chalcopyrite ZnGeAs2 (I-42d), at 2 GPa by MACE-MPA-0 (machine-learned potential) (remark: without LO-TO splitting) → highest-frequency Γ mode without LO–TO splitting 262 1/cm [measured: ZnGeAs2 (I-42d) at ambient pressure: highest zone-centre phonon = 276 cm⁻¹ (room-temperature micro-Raman)]
CaPdZnGa (R3m) by GGA-PBEsol → frequency of the lowest Γ-point optical mode (negative values denote imaginary frequencies) 73.03 1/cm, e-ph resistivity at room temperature (I ∥ ab) 23.76 micro-ohm cm, phonon-induced electrical resistivity in the c direction at room temperature 105.6 micro-ohm cm, λep 0.976, average distance an electron travels between collisions at room temperature 3.888 nm
VNb (Cmmm) by r²SCAN → atomic volume 15.8 Å3/atom
In4GaP4Sb (Imm2), P = 3 GPa by GGA-PBEsol (remark: without LO-TO splitting) → highest-frequency Γ mode without LO–TO splitting 341 1/cm
2H-WS2 (P63/mmc), -3% uniaxial strain along [1-100] by r²SCAN+D3(BJ) (remark: without LO-TO splitting) → highest-frequency Γ mode without LO–TO splitting 449 1/cm [measured: WS2 (P63/mmc): highest zone-centre phonon = 438 cm⁻¹ (at 300 K, by infrared reflectance, on a pressed pellet)]
In3AlSb4 (I-42m) by HSE → calculated bandgap energy 0.77 eV
Ba2Zn2As2O (I4/mmm) by GGA-PBEsol (remark: without LO-TO splitting) → highest-frequency Γ mode without LO–TO splitting 373 1/cm
MgHgS2 (P3m1), +2.25% uniaxial strain along [1-100] by PET-OMAD-S (machine-learned potential) → frequency of the lowest Γ-point optical mode (negative values denote imaginary frequencies) 21.21 1/cm
HgHf2Ti (P4/mmm), on the lattice of MgHf2Ti by GGA-PBEsol (remark: without LO-TO splitting) → highest-frequency Γ mode without LO–TO splitting 227 1/cm
BaCaAs2 (P-6m2), uniaxial [1-100] strain of +2%, laterally clamped by HSE → mean nearest-neighbour distance 2.872 Å, minimum first-shell distance around As 2.529 Å, maximum distance from As to its first-shell neighbors 2.529 Å
Rb2BaThS4 (P2/m) by GGA-PBEsol (remark: without LO-TO splitting) → highest-frequency Γ mode without LO–TO splitting 277 1/cm
VCl2 (C2/m), +1.5% [010]/[001] shear strain by r²SCAN+D3(BJ) → mean nearest-neighbour distance 2.472 Å, minimum first-shell distance around Cl 2.472 Å, maximum distance from Cl to its first-shell neighbors 2.479 Å
CsLiCd3O4 (Cm) by M06-HF → calculated bandgap energy 9.11 eV
CsAuMnTe2 (Cmme), fixed CsAuHgTe2 cell by r²SCAN (remark: without LO-TO splitting) → highest-frequency Γ mode without LO–TO splitting 198 1/cm
ZrSn2S6 (R-3) by DFT-LDA → single-crystal elastic constant C44 11.58 GPa, isotropic Poisson ratio (VRH) 0.269
AgCuBi2Se4 (I-4), P = 4 GPa by r²SCAN (remark: without LO-TO splitting) → highest-frequency Γ mode without LO–TO splitting 211 1/cm
LiScPtSi (F-43m), (001) biaxial strain, ε = +1% by HLE17 → calculated Eg^dir 1.305 eV
t-ZrO2 by evGW0@PBEsol → calculated bandgap energy 5.95 eV [measured: band gap = 5.78 eV (tetragonal, direct)]
Ga3PAsBi (Imm2) by r²SCAN → ρ 5.889 g/cm^3, mean nearest-neighbour distance 2.484 Å, a 4.109 Å, b 4.110 Å, unit cell dimension c 17.50 Å, mean distance between the bismuth site and the 4 closest atoms 2.665 Å
YCoH6 (R-3m) by r²SCAN → atomic volume 7.3 Å3/atom
BaNiO3 (P63mc) by HSE → calculated bandgap energy 3.16 eV
MnFeAuAl3 (I4/mmm) by PET-OMat-S (machine-learned potential) (remark: doubtful: it relaxed to a cell whose proportions differ from the given one's by over 8%) → formation energy -0.30 eV per atom
TiPtSi (F-43m) by TPSS → atomic volume 16.9 Å3/atom
Ta2Ru (P-3m1) by GGA-PBEsol → density of states within about 0.2 eV of the Fermi energy 0.410 states/eV per atom, direction-averaged Drude plasma frequency 4.747 eV, ħω_p,ab 4.630 eV, free-carrier plasma energy in the c direction 4.973 eV, ρ × λ (directional average) 13.27 10⁻¹⁶ Ω m², product of resistivity and electron mean free path in the ab plane 13.92 10⁻¹⁶ Ω m²